Simulation summary

Formula & Symmetry & System & Functional & Remark & Result & experimental value \\
\hline
BiCu2InO4 & P2/m & - & LAK & doubtful: it includes the strain energy of another functional's geometry & energy of formation -1.27 eV/atom & - \\
Co3FeZr8 & C222 & - & PBE & - & largest spin moment on one atom 0.000 μB & - \\
tetragonal rutile stannic oxide & - & - & B3LYP & - & calculated smallest direct gap 2.877 eV & band gap 3.8 eV (rutile, powder, UV-vis-NIR diffuse reflectance) \\
chromium tetraboride (CrB4) & Immm & under biaxial strain of +1% in the (010) plane & optB86b-vdW & - & density of states within about 0.2 eV of the Fermi level 0.109 states/eV per atom & - \\
Sc2AgTiN4 & P-6m2 & - & PET-MAD-S 1.6 (machine-learned potential) & - & shear modulus (Hill average) 41.62 GPa; Young's modulus (Hill average) 114.8 GPa; elastic constant C11 215.0 GPa; elastic constant C12 182.8 GPa; elastic constant C13 96.42 GPa; elastic constant C33 252.8 GPa & - \\
AlCu & R-3m & -0.5% biaxial strain in the (10-10) plane & r²SCAN & - & calculated band gap 0.00 eV & unstrained AlCu (C2/m): band gap 0 eV (metallic, no gap) \\
CdFe4O7 & C2/c & - & r²SCAN & - & net moment 0.00 μB/atom & - \\
B2Fe5Sn & I4/mcm & - & PET-OMat-S (machine-learned potential) & - & volume 11.4 Å³/atom & - \\
rock-salt InN & Fm-3m & on the lattice of HfN & PBE & - & shear modulus (Hill average) 130.2 GPa; Young's modulus (Hill average) 335.6 GPa; elastic constant C11 438.2 GPa; elastic constant C12 177.8 GPa; elastic constant C44 130.3 GPa & - \\
cobalt monosulfide (CoS) & P63/mmc & at a pressure of 7.5 GPa & PBEsol & - & lattice constant a 3.267 Å; lattice constant c 4.992 Å; density 6.548 g/cm³; mean distance to the nearest neighbour 2.262 Å; mean distance from the Co site to its 6 nearest neighbours 2.262 Å & CoS (NiAs type, P63/mmc) at ambient pressure: a = 3.374, c = 5.187 Å (298 K); CoS (P63/mmc) at ambient pressure: density 5.95 g/cm³ \\
Co3Fe8Ni & Pm-3m & - & PET-OMat-S (machine-learned potential) & - & lowest optical phonon at the zone centre (negative if imaginary) 108.0 cm⁻¹ & - \\
O8PbSn7 & Cm & - & LDA & doubtful: it relaxed to a cell whose proportions differ from the given one's by over 8% & energy of formation -1.38 eV/atom & - \\
LuTbTe2 & R-3m & - & PET-OMat-S (machine-learned potential) & - & volume 28.5 Å³/atom & - \\
PbCdSe2 & R-3m & - & SevenNet-l3i5 (machine-learned potential) & - & energy of formation -0.53 eV/atom & - \\
hcp Pd & P63/mmc & - & PBEsol & - & volume 14.6 Å³/atom & Pd (Fm-3m): volume 14.75 Å³/atom (diffraction) \\
Cu2LaSb4Y & P4mm & - & LDA & doubtful: it includes the strain energy of another functional's geometry & energy of formation -0.69 eV/atom & - \\